Calculated properties

crystal & space group & case & functional & remark & result & expt. \\
\hline
GeP & R3m, no. 160 & - & r2SCAN+D3(BJ) & doubtful & c 23.01 Å & - \\
scheelite SrWO$_{4}$ & - & -0.8% uniaxial strain along [110] & DFT (r2SCAN) & - & c 11.96 Å; crystal density 6.351 g/cc; mean nearest-neighbour distance 1.917 Å; shortest bond length from Sr to its first coordination sphere 2.577 Å; maximum first-shell bond length around strontium 2.620 Å; average lateral strain 0.242 % & unstrained SrWO4 (scheelite type, I41/a): a = 5.4, c = 11.91 Å; unstrained SrWO4 (tetragonal, I41/a): density = 6.372 g/cm³ (X-ray) \\
Li2NaInCl6 & R3 & -2.4% biaxial strain in the (10-10) plane & hybrid DFT (HSE06) & - & c 17.65 Å; crystal density 2.778 g/cc; mean nearest-neighbour distance 2.500 Å; shortest bond length from Na to its first coordination sphere 2.675 Å; maximum first-shell bond length around sodium 2.925 Å; (10-10) out-of-plane strain 2.163 % & - \\
famatinite Cu3SbS4 & I-42m & -2% uniaxial strain along [100] & DFT (r2SCAN) & - & c 10.83 Å; crystal density 4.744 g/cc; mean nearest-neighbour distance 2.303 Å; shortest bond length from Cu to its first coordination sphere 2.283 Å; maximum first-shell bond length around copper 2.293 Å; average lateral strain 0.785 % & unstrained Cu3SbS4 (famatinite, I-42m): a = 5.384, c = 10.77 Å (299 K, X-ray diffraction), density = 4.52 g/cm³ (given as specific gravity) \\
Nb$_{5}$Mo$_{3}$ & P4/mmm, no. 123 & +1% biaxial strain in the (100) plane & DFT (r2SCAN) & - & c 13.14 Å; crystal density 9.071 g/cc; mean nearest-neighbour distance 2.783 Å; shortest bond length from Mo to its first coordination sphere 2.772 Å; maximum first-shell bond length around molybdenum 2.815 Å; (100) out-of-plane strain -0.658 % & - \\
NaCuHgSnSe$_{4}$ & I-4, no. 82 & -2.4% biaxial strain in the (110) plane & DFT (r2SCAN) & - & c 12.42 Å; crystal density 5.604 g/cc; mean nearest-neighbour distance 2.504 Å; shortest bond length from Hg to its first coordination sphere 2.668 Å; maximum first-shell bond length around mercury 2.671 Å; (110) out-of-plane strain 2.389 % & - \\
SrAg$_{2}$PbS$_{4}$ & I-42m, no. 121 & -0.75% uniaxial strain along [100] & DFT (r2SCAN) & - & c 7.813 Å; crystal density 5.598 g/cc; mean nearest-neighbour distance 2.604 Å; shortest bond length from S to its first coordination sphere 2.480 Å; maximum first-shell bond length around sulfur 2.483 Å; average lateral strain 0.254 % & - \\
Cs2P2SO5 & Imm2 & +2% biaxial strain in the (001) plane & DFT (r2SCAN) & doubtful: two programs disagree under PBEsol & c 8.078 Å & - \\
Ga$_{3}$NAs$_{2}$ & P3m1, no. 156 & +1.2% biaxial strain in the (10-10) plane & DFT (r2SCAN) & - & c 9.339 Å; crystal density 5.416 g/cc; mean nearest-neighbour distance 2.201 Å; shortest bond length from Ga to its first coordination sphere 1.951 Å; maximum first-shell bond length around gallium 2.466 Å; (10-10) out-of-plane strain -0.995 % & - \\
PdSnF$_{6}$ & R-3, no. 148 & +0.75% biaxial strain in the (0001) plane & DFT (r2SCAN) & - & c 14.51 Å; crystal density 4.760 g/cc; mean nearest-neighbour distance 2.003 Å; shortest bond length from Pd to its first coordination sphere 2.147 Å; maximum first-shell bond length around palladium 2.147 Å; (0001) out-of-plane strain -0.438 % & unstrained PdSnF6 (LiSbF6 type, R-3): c = 14.64 Å \\
InMoO$_{4}$F & C2/m, no. 12 & -3% uniaxial strain along [001] & DFT (r2SCAN) & doubtful: two programs disagree under PBEsol & c 8.092 Å & - \\
CsKHgF$_{6}$ & P3m1, no. 156 & - & DFT (r2SCAN) & doubtful: two programs disagree under PBEsol & c 4.897 Å; avg. NN distance at the K site (12 neighbors) 3.029 Å & - \\
BiTlF$_{6}$ & R-3, no. 148 & +2.4% biaxial strain in the (10-10) plane & DFT (PBEsol) & - & c 15.75 Å; crystal density 5.458 g/cc; mean nearest-neighbour distance 2.188 Å; shortest bond length from Tl to its first coordination sphere 2.177 Å; maximum first-shell bond length around thallium 2.182 Å; (10-10) out-of-plane strain -1.228 % & - \\
MgNbVO$_{2}$F$_{8}$ & Cm, no. 8 & - & r2SCAN+D3(BJ) & doubtful: two programs disagree under rVV10 & c 7.583 Å & - \\
NiAs-type ScTe & P6$_{3}$/mmc, no. 194 & +2% uniaxial strain along [1-100] & DFT (r2SCAN) & - & c 6.846 Å; crystal density 5.537 g/cc; mean nearest-neighbour distance 2.954 Å; shortest bond length from Sc to its first coordination sphere 2.954 Å; maximum first-shell bond length around scandium 2.966 Å; average lateral strain -0.547 % & unstrained ScTe (NiAs type, P63/mmc): a = 4.122, c = 6.735 Å; unstrained ScTe (hexagonal, P63/mmc): density = 5.65 g/cm³ (298 K) \\
ordered Cd$_{0.4}$Zn$_{0.6}$S$_{0.4}$Se$_{0.6}$ & R3m, no. 160 & -1% biaxial strain in the (11-20) plane & hybrid DFT (HSE06) & - & c 49.78 Å; crystal density 5.040 g/cc; mean nearest-neighbour distance 2.442 Å; shortest bond length from Cd to its first coordination sphere 2.514 Å; maximum first-shell bond length around cadmium 2.625 Å; (11-20) out-of-plane strain 0.875 % & - \\
ordered In$_{0.5}$Ga$_{0.5}$Te & I4/mcm, no. 140 & -1.5% uniaxial strain along [100] & DFT (PBEsol) & - & c 6.697 Å; crystal density 6.455 g/cc; mean nearest-neighbour distance 2.829 Å; shortest bond length from Ga to its first coordination sphere 2.655 Å; maximum first-shell bond length around gallium 2.655 Å; average lateral strain 0.362 % & - \\
TaPt$_{8}$ & I4/mmm, no. 139 & +1.6% uniaxial strain along [100] & DFT (r2SCAN) & - & c 3.895 Å; crystal density 20.75 g/cc; mean nearest-neighbour distance 2.747 Å; shortest bond length from Pt to its first coordination sphere 2.722 Å; maximum first-shell bond length around platinum 2.917 Å; average lateral strain -0.569 % & - \\
delta-Sb$_{2}$Te & - & +0.75% biaxial strain in the (10-10) plane & r2SCAN+D3(BJ) & - & c 17.89 Å; crystal density 6.421 g/cc; mean nearest-neighbour distance 2.975 Å; shortest bond length from Sb to its first coordination sphere 2.905 Å; maximum first-shell bond length around antimony 3.170 Å; (10-10) out-of-plane strain -0.617 % & unstrained Sb2Te (P-3m1): a = 4.25, c = 17.58 Å \\
K2H6GeO6 & R-3 & - & DFT (PBEsol) & doubtful & c 11.66 Å & - \\
CaAuZn$_{2}$Si & I4mm, no. 107 & -2.4% uniaxial strain along [100] & DFT (r2SCAN) & - & c 11.09 Å; crystal density 7.137 g/cc; mean nearest-neighbour distance 2.596 Å; shortest bond length from Ca to its first coordination sphere 3.132 Å; maximum first-shell bond length around calcium 3.587 Å; average lateral strain 0.589 % & - \\
InGaO$_{3}$ II & - & -2.25% uniaxial strain along [11-20] & DFT (r2SCAN) & - & c 12.12 Å; crystal density 6.763 g/cc; mean nearest-neighbour distance 1.981 Å; shortest bond length from In to its first coordination sphere 2.174 Å; maximum first-shell bond length around indium 2.200 Å; average lateral strain 0.769 % & unstrained InGaO3 (P63/mmc): a = 3.31, c = 12.039 Å (database record of J. Inorg. Nucl. Chem. 30) \\
Cs$_{2}$YbCl$_{4}$ & I4/mmm, no. 139 & +1.5% biaxial strain in the (001) plane & DFT (PBEsol) & - & c 16.88 Å; crystal density 3.996 g/cc; mean nearest-neighbour distance 2.870 Å; (001) out-of-plane strain -0.673 % & - \\
BiScSeTe$_{2}$ & R-3m, no. 166 & - & r2SCAN+rVV10 & doubtful: two programs disagree under rVV10 & c 61.31 Å & - \\